{"compound": "NbTi3O8", "space_group": "C2/m", "system": "-2.4% uniaxial strain along [100]", "method": "GGA-PBE", "theoretical energy band gap [eV]": 0.00}
{"compound": "Mo4S5SeTe2", "space_group": "Cm", "method": "PBE+rVV10L", "remark": "doubtful", "direction-averaged hole mass mh (harmonic mean) [m_0]": 1.400}
{"compound": "GaScO3", "space_group": "P63/mmc", "method": "GGA-PBEsol", "volume per atom [Å3/atom]": 11.6}
{"compound": "Co2Ag2AlAs", "space_group": "P3m1", "system": "+4.5% uniaxial strain along [0001]", "method": "GGA-PBE", "average transverse strain [%]": -1.071}
{"compound": "PbSi5", "space_group": "P3m1", "method": "LDA", "bulk modulus B0 [GPa]": 79}
{"compound": "BaFe2Ta2O9", "space_group": "I4/mmm", "method": "PBE+U", "unit cell dimension a [Å]": 3.951, "c lattice constant [Å]": 26.26}
{"compound": "Rh3Cu3Sn2", "space_group": "R-3m", "method": "SevenNet-l3i5 (machine-learned potential)", "remark": "without LO-TO splitting", "maximum zone-center phonon frequency (no LO-TO splitting) [cm⁻¹]": 204}
{"compound": "H2CdGeO4", "space_group": "Pm", "system": "+1% biaxial strain in the (001) plane, other dimensions held", "method": "HSE06@PBE", "theoretical energy band gap [eV]": 2.88}
{"compound": "gallium(III) phosphide", "observed": "band gap 2.2 eV (zincblende, 300 K)", "method": "AM05", "theoretical energy band gap [eV]": 1.62}
{"compound": "InVSe4", "space_group": "P21/c", "system": "spins alternating (001) planes", "method": "GGA-PBEsol", "total magnetic moment per atom [μB/atom]": 0.00}
{"compound": "romarchite (stannous oxide)", "system": "-1.6% biaxial strain in the (001) plane", "method": "PBE+D3(BJ)", "density of states within about 0.2 eV of the Fermi energy [states/eV per atom]": 0.059, "strain energy Es [meV per atom]": 5.224, "direction-averaged in-plane stress σip (positive for tension) [GPa]": -2.794}
{"compound": "MoSiC2", "space_group": "P63mc", "system": "P3m1 order with 50% unlike pairs", "method": "GGA-PBE", "density ρ [g/cm³]": 5.234, "mean nearest-neighbor separation [Å]": 1.940}
{"compound": "Ga2AlN3", "space_group": "P3m1", "system": "P3m1 order with 17% unlike pairs", "observed": "Ga2AlN3 (alloy, P63mc): band gap 4.09 eV (film, photoluminescence peak)", "method": "PBE0@PBE", "theoretical minimum direct band gap [eV]": 4.342}
{"compound": "Ti6GaSn", "space_group": "P-6m2", "method": "PET-OMat-S (machine-learned potential)", "lowest Γ-point phonon frequency excluding acoustic modes (imaginary reported as negative) [cm⁻¹]": 93.84}
{"compound": "rhombohedral germanium monoselenide", "method": "LDA", "shear modulus (VRH average) [GPa]": 37.93, "VRH-averaged elastic modulus E [GPa]": 92.27, "elastic tensor component C11 [GPa]": 126.2, "elastic tensor component C12 [GPa]": 26.57, "elastic tensor component C13 [GPa]": 34.00, "elastic tensor component C33 [GPa]": 65.40}
{"compound": "Fe2IrGa", "space_group": "Fm-3m", "system": "on the lattice of Fe2CoGa", "method": "GGA-PBEsol", "total magnetic moment per atom [μB/atom]": 1.03}
{"compound": "CuPt-ordered InGaAs2", "system": "+2.4% biaxial strain in the (0001) plane", "method": "GGA-PBEsol", "volume per atom [Å3/atom]": 26.4}
{"compound": "Al3As2Sb", "space_group": "I-4m2", "system": "+1.5% uniaxial strain along [001]", "method": "r²SCAN", "average transverse strain [%]": -0.469}
{"compound": "La2Lu2N3F3", "space_group": "Pm", "system": "+1% biaxial strain in the (001) plane", "method": "r²SCAN", "strain energy Es [meV per atom]": 1.404, "direction-averaged in-plane stress σip (positive for tension) [GPa]": 1.635}
{"compound": "Sr3LaTa3O12", "space_group": "R3m", "method": "HSE06@PBE", "theoretical energy band gap [eV]": 5.02}
{"compound": "Sr2HfTiO6", "space_group": "Amm2", "method": "LDA", "direction-averaged hole mass mh (harmonic mean) [m_0]": 1.338}
{"compound": "manganese diboride", "space_group": "P6/mmm", "observed": "ordered moment 2.6 μB (for Mn, 77 K)", "method": "LDA", "density of states within about 0.4 eV of the Fermi energy [states/eV per atom]": 0.235, "max. atomic spin moment ms [μB]": 2.419}
{"compound": "SrFe2ZrO6", "space_group": "P4/mmm", "method": "GGA-PBEsol", "density of states within about 0.2 eV of the Fermi energy [states/eV per atom]": 0.520, "spin polarization around the Fermi energy [%]": -55.57, "max. atomic spin moment ms [μB]": 1.916}
{"compound": "Cd2Hg2SSeTe2", "space_group": "Pmm2", "method": "r²SCAN", "volume per atom [Å3/atom]": 31.3}
{"compound": "disulfur dichloride", "space_group": "Aea2", "method": "HSE06@PBE", "theoretical minimum direct band gap [eV]": 3.753}
{"compound": "pyrophanite (manganese(II) titanate)", "space_group": "R-3", "observed": "ordered moment 4.55 μB (I, for Mn, neutron diffraction)", "method": "GGA-PBEsol", "max. atomic spin moment ms [μB]": 4.186}
{"compound": "Sb4SSe2Te3", "system": "sheet", "method": "GGA-PBE", "remark": "doubtful", "ionisation energy [eV]": 5.21}
{"compound": "GaS", "system": "sheet, on the lattice of GaSe", "method": "r²SCAN", "ionisation energy [eV]": 6.23}
{"compound": "RuRhCo2", "space_group": "Cmmm", "system": "-0.8% biaxial strain in the (001) plane", "method": "PET-OMat-S (machine-learned potential)", "volume per atom [Å3/atom]": 12.2}
{"compound": "MnFeNi2", "space_group": "Pmmm", "system": "-2.4% uniaxial strain along [001]", "method": "PET-OMat-S (machine-learned potential)", "volume per atom [Å3/atom]": 11.5}
{"compound": "α-elemental tin", "observed": "volume 34.19 Å³/atom (diffraction)", "method": "GFN1-xTB (tight binding)", "volume per atom [Å3/atom]": 34.4}
{"compound": "Ge2InSbTe5", "space_group": "P3m1", "method": "LDA", "density of states within about 0.2 eV of the Fermi energy [states/eV per atom]": 0.342}